Simulation summary

At the r²SCAN+rVV10 level, fcc silver(100) on top of fcc platinum(100), lattice match 4 shows a work of interfacial separation of 3.29 J/m2, a minimum atom–atom distance between film and substrate of 2.66 Å and a work function of the film minus that of the substrate of -1.59 eV.
At the r²SCAN+rVV10 level, monoclinic tantalum ditelluride (201̄) on top of hexagonal Pt₂Ge(101̄0) shows a work of interfacial separation of 1.37 J/m2, a minimum atom–atom distance between film and substrate of 2.54 Å and a work function of the film minus that of the substrate of -0.266 eV.
At the r²SCAN+rVV10 with HSE06 band edges level, fcc aluminum(111) deposited on fluorite calcium fluoride (111) (remark: this method failed a lab check: a barrier's change between two metals on one substrate) shows a barrier height ΦBn of 2.72 eV and a barrier height ΦBp of 6.77 eV.
According to r²SCAN+rVV10, cubic germanium(100) on top of rhombohedral Ba₂BiSbO₆(011̄2) has a minimum atom–atom distance between film and substrate of 1.83 Å.
According to r²SCAN+rVV10, cubic ZrRu(100) on top of hexagonal tungsten carbide (101̄0) has a work of interfacial separation of 4.98 J/m2, a minimum atom–atom distance between film and substrate of 2.19 Å and a work function of the film minus that of the substrate of -1.15 eV.
According to r²SCAN+rVV10, trigonal platinum disulfide (0001) on top of tetragonal copper gallium sulfide (101) has a work of interfacial separation of 0.404 J/m2, a minimum atom–atom distance between film and substrate of 2.20 Å and a dipole-induced potential shift at the interface of 0.0882 eV.
At the r²SCAN+rVV10 with HSE06 band edges level, cubic lanthanum aluminate (110)/perovskite calcium stannate (010) shows a valence band discontinuity ΔEv (positive if higher in the film) of 0.283 eV and a conduction band discontinuity ΔEc (positive if higher in the film) of 0.943 eV.
At the r²SCAN+rVV10 with HSE06 band edges level, hexagonal Ru₂B₃(101̄2) deposited on orthorhombic AlGaN₂(010) [wurtzite (10-10)] (remark: this method failed a lab check: a barrier's change between two metals on one substrate) shows a barrier height ΦBn of 1.90 eV and a barrier height ΦBp of 2.49 eV.
At the r²SCAN+rVV10 level, Fm-3m ZrC(100) on I4/mcm Nb5Ge3(110) shows a work of interfacial separation of 2.81 J/m2, a minimum atom–atom distance between film and substrate of 2.14 Å and a work function of the film minus that of the substrate of 0.186 eV.
According to HSE06+SOC, Mg0.375Zn0.625O/ZnO on GaN(0001) (remark: this method failed a lab check: barrier for holes) has a valence band discontinuity ΔEv (positive if higher in the first layer) of -0.364 eV.
At the r²SCAN+rVV10 level, orthorhombic Cu₃Sn(001) on top of hexagonal ZrNi₃(101̄0) shows a work of interfacial separation of 3.43 J/m2, a minimum atom–atom distance between film and substrate of 2.60 Å and a work function of the film minus that of the substrate of 0.786 eV.
At the r2SCAN meta-GGA level, hexagonal pentatitanium trisilicide shows a V/N of 15.3 A^3/atom. In the lab, it shows a volume of 15.57 Å³/atom (diffraction).